{"compound": "CuPt-ordered InSb0.5As0.5(11-20) surface", "system": "4.4-Å-thick slab", "method": "GGA-PBEsol", "CBM depth below vacuum [eV]": 3.71}
{"compound": "monoclinic ordered GeS0.5Se0.5", "space_group": "P2_1/m, monoclinic", "system": "nanosheet, N = 3 layers", "method": "HSE06@PBE", "CBM depth below vacuum [eV]": 3.35}
{"compound": "monoclinic ordered Sc0.6Al0.4N(110) surface", "space_group": "C2/m, monoclinic", "system": "11.6-Å-thick slab", "method": "GGA-PBEsol", "CBM depth below vacuum [eV]": 3.98}
{"compound": "SSb2SeTe", "system": "neutral missing S atom in a sheet, supercell of 35 atoms", "method": "GGA-PBEsol", "remark": "doubtful", "CBM depth below vacuum [eV]": 4.82}
{"compound": "SeZn(110) surface", "system": "8.1-Å-thick slab", "measured": "electron affinity 4.12 eV ((110) face, photoemission ionisation energy minus band gap)", "method": "GGA-PBE", "CBM depth below vacuum [eV]": 3.89}
{"compound": "CdBe4S3Se2", "space_group": "R3m", "system": "(11-20) surface, 5.4 Å film", "method": "HSE06", "CBM depth below vacuum [eV]": 3.41}
{"compound": "tetragonal ordered Hf0.5Zr0.5O2(110) surface", "space_group": "I4_1/a, tetragonal", "system": "3.6-Å-thick slab", "method": "GGA-PBE", "CBM depth below vacuum [eV]": 2.50}
{"compound": "Hf3TiS8", "space_group": "P2/m", "system": "sheet, 1 layer", "method": "PBE+D3(BJ)", "CBM depth below vacuum [eV]": 5.57}